DFT results

Q: What does PET-OMAD-S (machine-learned potential) give for Zn2In3AlO8 (R-3m)?
A: The lowest optical-branch frequency at the BZ center (negative for an imaginary mode) is 77.53 1/cm, the κ$_l$,avg (300 K) is 11.97 W m⁻¹ K⁻¹, the κ$_{ph}$(300 K) perpendicular to the c axis is 11.23 W m⁻¹ K⁻¹, the lattice thermal conductivity in the c direction at room temperature is 13.46 W m⁻¹ K⁻¹ and the orientation-averaged phonon thermal conductivity at room temperature for isotopically pure material is 12.08 W m⁻¹ K⁻¹.

Q: What does MS-PBEl give for ordered Mg$_{0.4}$Zn$_{0.6}$O (#44)?
A: The enthalpy of formation is -1.8 eV atom⁻¹.

Task: estimate the Hartree-Fock result for the calcium titanium tin oxide Ca$_2$Ti$_2$SnO$_8$ (#12).
Answer: average volume per atom 13 A^3/atom

Q: What does rVV10 give for TiGeSn2S4Se4 (P1) (remark: doubtful: it relaxed to a cell whose proportions differ from the given one's by over 8%)?
A: The average volume per atom is 24 A^3/atom.

Q: What does r2SCAN give for GaGeP (#156) (sheared by +1.5% between the [0001] and [11$\bar{2}$0] axes)?
A: The lowest optical-branch frequency at the BZ center (negative for an imaginary mode) is 66.30 1/cm.

Task: estimate the r2SCAN+D3(BJ)-ATM result for the indium gallium aluminum nitride InGa$_2$Al$_2$N$_5$ (#44).
Answer: average volume per atom 12 A^3/atom

Task: estimate the PBEsol result for the Ca-Au-Ag compound Ca$_2$AuAg (#123).
Answer: Debye temperature Θ$_D$ from the average sound velocity 205.5 K

Task: estimate the PBEsol result for NaZn$_2$AlSe$_3$S (#8).
Answer: enthalpy of formation -0.8 eV atom⁻¹

Task: estimate the r2SCAN result for the cadmium magnesium zinc oxide Cd$_2$MgZn$_3$O$_6$ (#1).
Answer: average volume per atom 13 A^3/atom

Task: estimate the PBEsol result for Ag$_3$GaP$_2$O$_8$ (#12) (at the lattice parameters of Na$_3$GaP$_2$O$_8$) (remark: without LO-TO splitting).
Answer: highest-frequency Γ mode without LO–TO splitting 1079 1/cm

Task: estimate the rSCAN result for ordered InSb$_{0.5}$As$_{0.5}$ (#122).
Answer: theoretical E$_{gap}$ 0.0 eV
In the lab, InSb0.5As0.5 (alloy, zinc blende, F-43m) shows a band gap of 0.11 eV (film, 5 K, magneto-infrared transmission).

Task: estimate the MS-PBEl result for ZrAsSe (Immm).
Answer: theoretical E$_{gap}$ 0.0 eV

Task: estimate the PBEsol result for the cadmium mercury zinc selenide CdHgZn$_2$Se$_4$ (#156) (sheared by +2.25% between the [11$\bar{2}$0] and [1$\bar{1}$00] axes) (remark: without LO-TO splitting).
Answer: highest-frequency Γ mode without LO–TO splitting 223 1/cm

Task: estimate the PBEsol result for chalcopyrite zinc germanium diarsenide.
Answer: lowest optical-branch frequency at the BZ center (negative for an imaginary mode) 66.44 1/cm, κ$_l$,avg (300 K) 17.43 W m⁻¹ K⁻¹, κ$_{ph}$(300 K) perpendicular to the c axis 16.98 W m⁻¹ K⁻¹, lattice thermal conductivity in the c direction at room temperature 18.34 W m⁻¹ K⁻¹ and orientation-averaged phonon thermal conductivity at room temperature for isotopically pure material 17.89 W m⁻¹ K⁻¹
In experiments on ZnGeAs2 (I-42d), the thermal conductivity is 11 W/(m K) (300 K).

Task: estimate the r2SCAN result for the Mg-Sc-Pt compound MgScPt (#63) (-1.5% equibiaxial strain in (001)).
Answer: longest Pt–X distance (X = first-shell neighbor) 2.955 Å and (001) out-of-plane strain 1.519 %

Task: estimate the CAM-B3LYP result for the manganese beryllium zinc oxide MnBeZn$_2$O$_4$ (#121) (-1.6% [110] uniaxial strain) (remark: without LO-TO splitting).
Answer: highest-frequency Γ mode without LO–TO splitting 667 1/cm

Task: estimate the HSE06 result for HfTi$_2$Ru$_3$Fe$_3$Ge$_3$ (#44).
Answer: hole eff. mass (directional harmonic avg.) 0.294 m_0 and enthalpy of mixing ΔH$_{mix}$ from the F$\bar{4}$3m end members TiRuFeGe and HfRuFeGe 8.852 meV per atom

Q: What does SevenNet-l3i5+D3(BJ) (machine-learned potential) give for ordered Mg$_{0.8}$Zn$_{0.2}$S (#160)?
A: The average volume per atom is 22 A^3/atom.

Task: estimate the r2SCAN result for MgHfSb (P4/nmm).
Answer: bulk resistivity at room temperature 15 uOhm cm

Q: What does r2SCAN give for the cesium tin aluminum fluoride CsSnAlF$_6$ (#1) (remark: doubtful)?
A: The theoretical direct band gap is 5.518 eV.

Q: What does PBEsol give for the Sc-Ir-Pd compound Sc$_2$IrPd (#123)?
A: The bulk modulus is 148 GPa.

Q: What does rev-vdW-DF2 give for the tin zinc sulfide SnZnS$_2$ (#160)?
A: The bulk modulus is 28 GPa.

Q: What does r2SCAN give for the Zr-Ti-Zn compound ZrTiZn (#107)?
A: The crystallographic density D$_x$ is 6.203 g/cm³, the average nearest-neighbor distance ⟨d$_{NN}$⟩ is 2.803 Å, the a is 3.167 Å, the lattice parameter c is 10.91 Å and the mean Zn-site bond distance (CN = 12) is 2.948 Å.

Q: What does PBEsol give for NaHTe (#11)?
A: The enthalpy of formation is -0.4 eV atom⁻¹.